DFT results

Task: estimate the r²SCAN, against HSE06's band edges result for Cr on Ge's site in chalcopyrite ZnGeP2 (space group I-42d).
Answer: acceptor level above the VBM 1.16 eV, depth of the deepest CTL from the closest band edge 0.73 eV, defect PL peak position 0.98 eV and defect capture barrier Eb (classical) 1.36 eV

Q: What does r²SCAN+rVV10 give for the magnesium indium telluride Mg2In2Te5 (space group P-3m1)?
A: The magnetic moment is 0.00 μB/atom.

Q: What does r²SCAN+U give for the lithium titanium vanadium oxide LiTiVO4 (space group Imma)?
A: The mean atomic volume is 10.5 Å^3/atom.

Task: estimate the HSE result for the copper gallium sulfide Cu3GaS4 (space group I-42m).
Answer: heat of formation -0.41 eV atom⁻¹

Q: What does r²SCAN+rVV10 give for the magnesium zinc telluride MgZn2Te3 (space group Cc)?
A: The fractional area of the dominant set of symmetry-equivalent faces on the Wulff polyhedron is 33 % and the sphericity of the equilibrium crystal shape is 0.90.

Q: What does r²SCAN give for the (1 0 0) surface plane of Ti-Rh-Be compound TiRh4Be3 (space group P4/mmm)?
A: The E_surf is 2.48 J/m².

Q: What does r²SCAN+rVV10 give for the (0 2 1) surface plane of silver cadmium indium sulfide AgCdInS3 (space group C222)?
A: The E_surf is 0.58 J/m².

Q: What does r²SCAN give for the potassium niobium sulfide KNbS2 (space group P6_3/mmc)?
A: The mean atomic volume is 20.2 Å^3/atom.
When it is measured, the volume is 19.65 Å³/atom (diffraction).

Task: estimate the r²SCAN result for the lead copper oxide PbCu2O2 (space group C2/c).
Answer: modulus of elasticity in shear 20 GPa and Young modulus 53 GPa

Q: What does r²SCAN give for the Ca-Cu-Al compound CaCu2Al (space group R-3m)?
A: The mean atomic volume is 16.9 Å^3/atom.

Task: estimate the r²SCAN result for La12Ni6Cd (space group Im-3).
Answer: bulk elastic modulus 39 GPa

Q: What does the study of a defect (r²SCAN+rVV10, against HSE06's band edges) give for Pt on In's site in zinc-blende InP (space group F-43m)?
A: The E_form (mid-gap Fermi level, growth conditions favoring the defect) is 2.92 eV.

Q: What does r²SCAN give for the hafnium osmium antimonide HfOsSb (space group F-43m)?
A: The theoretical band gap Eg is 0.00 eV.

Task: estimate the r²SCAN+rVV10 result for Ba2BiSbO6 (space group C2/m) (no spin).
Answer: mass density 7.49 g cm⁻³ and E_coh 5.00 eV atom⁻¹

Task: estimate the r²SCAN result for Ba3Al2Sn2 (space group Immm).
Answer: mean atomic volume 36.1 Å^3/atom
When Ba3Al2Sn2 (Immm) is measured, the volume is 35.41 Å³/atom (diffraction).

Q: What does RPBE give for the (1 1 2) surface plane of Re-Fe compound Re3Fe (space group I4/mmm)?
A: The adsorption energy of atomic nitrogen at the GGA-RPBE level is -1.15 eV.

Task: estimate the r²SCAN+rVV10 result for CaF2-type PtGa2.
Answer: elongation of the Wulff shape 1, degree of flatness of the equilibrium particle shape 1, fractional area of the dominant set of symmetry-equivalent faces on the Wulff polyhedron 52 %, weighted surface energy γ̄ (Wulff shape) 1.291 J/m², 5 nm particle formation energy -0.434 eV atom⁻¹ and sphericity of the equilibrium crystal shape 0.93

Task: estimate the r²SCAN result for the calcium platinum nitride Ca2PtN2 (space group I4/mmm).
Answer: maximum magnetic moment on an individual atom 0.51 Bohr magnetons, μ0M 0.00 T and ferromagnetic stabilization energy relative to the lowest competing magnetic order -120 meV per magnetic atom

Q: What does r²SCAN give for the Ta-W compound Ta5W2 (space group R-3m)?
A: The magnetic moment is 0.00 μB/atom.

Task: estimate the RPA, on RPBE's structures result for a (0 0 1)-oriented SbTeSe4 surface (space group P2/m).
Answer: ΔE_ads of OH at the RPA level 1.33 eV

Q: What does r²SCAN+U give for the iron indium molybdenum oxide FeIn11Mo12O48 (space group Cmmm)?
A: The modulus of elasticity in shear is 89 GPa and the Young modulus is 234 GPa.

Task: estimate the r²SCAN result for L10 VPt.
Answer: modulus of elasticity in shear 137 GPa and Young modulus 341 GPa

Q: What does r²SCAN give for the (4 1 0) surface plane of platinum germanide Pt2Ge3 (space group Pnma)?
A: The CO adsorption energy (r2SCAN) is -1.197 eV.

Q: What does HSE06+D3 give for MgSnAsP (space group I2_12_12_1)?
A: The mean atomic volume is 25.1 Å^3/atom.

Q: What does the Wannier-Mott model (on r²SCAN's masses and permittivity) give for the barium indium aluminum telluride BaInAlTe4 (space group P4/nbm) (remark: by the Wannier-Mott model)?
A: The theoretical exciton binding energy included in the optical gap is 0.05 eV.

Task: estimate the r²SCAN result for the samarium gallium telluride SmGaTe2 (space group P2_1/m).
Answer: mass density 7.05 g cm⁻³ and ΔE vs. competing phases 42 meV atom⁻¹

Task: estimate the r²SCAN result for MgZnSnO4 (space group Imma).
Answer: theoretical band gap Eg 2.81 eV

Task: estimate the r²SCAN+rVV10 result for the copper selenide Cu3Se2 (space group P-42_1m) (remark: the magnetic order is undecided).
Answer: maximum magnetic moment on an individual atom 0.11 Bohr magnetons, μ0M 0.07 T, modulus of the electron spin polarization P(EF) 21 % and ferromagnetic stabilization energy relative to the lowest competing magnetic order 1 meV per magnetic atom

Task: estimate the r²SCAN+rVV10 result for a neutral vacancy on the Te sublattice (V_Te) in defect chalcopyrite HgGa2Te4.
Answer: change in total cell magnetization due to one vacancy 0.00 Bohr magnetons

Task: estimate the r²SCAN result for the uranium iron germanide U3Fe6Ge2 (space group Im-3m).
Answer: mean atomic volume 15.8 Å^3/atom

Task: estimate the r²SCAN result for the La-Ni-Ga compound La2Ni3Ga5 (space group Ibam).
Answer: mass density 7.48 g cm⁻³, ΔE vs. competing phases 18 meV atom⁻¹, E_coh 4.22 eV atom⁻¹ and electronic DOS g(EF) 0.47 per eV per atom

Q: What does r²SCAN give for the Sc-Ni-Hg compound Sc4Ni2Hg5 (space group I4/mmm)?
A: The E_surf for the lowest-energy termination of the most easily formed face is 0.37 J/m² and the Φ (lowest-energy face, lowest-energy termination) is 4.12 eV.